Computed values

Compound, Space group, Functional, Result, experiment
BaAu2Si2, I4/mmm, r2SCAN meta-GGA, formation energy -0.43 eV per atom, -
CrFe5C2, P21/m, GGA-PBE, volume 9.4 Å³ per atom, -
AgReO4, I41/amd, HSE06 hybrid DFT, calculated least direct gap 4.38 eV, -
BaSr3FeO5, Pmmm, r2SCAN+rVV10, density 5.38 g/cm³; energy above competing phases 71 meV/atom; cohesive energy 5.40 eV/atom, -
ilmenite-type CuVO3, R-3, HSE06 hybrid DFT, calculated band gap 1.45 eV, -
Li2V3F8, F222, r2SCAN+rVV10, volume 11.7 Å³ per atom, -
TaOCl2, C2/m, HSE06 hybrid DFT, calculated band gap 1.82 eV, -
BiSI, I4/m, HSE06 hybrid DFT, calculated least direct gap 2.30 eV, BiSI (Pnma): smallest direct gap 1.63 eV (room-temperature photoluminescence peak)
BaPt2Ge2, P4/nmm, GGA-PBE, density 10.46 g/cm³; cohesive energy 4.84 eV/atom; states at Fermi level 0.50 per eV per atom, -
Sr3Sc2O5Br2, I4/mmm, r2SCAN0, calculated band gap 6.98 eV, -
BaU2Sb2As2, P4/nmm, "the learned potential PET-OMATPES, at its own relaxed structure and not DFT's", "volume in a learned potential, at its own relaxed structure 31.72 Å³ per atom; formation energy in a learned potential, at its own relaxed structures -0.887 eV per atom; energy above rivals in a learned potential, at its own relaxed structures 190 meV per atom", -
MgVSiO4, Pnma, r2SCAN meta-GGA, net magnetic moment 0.00 μB per atom, -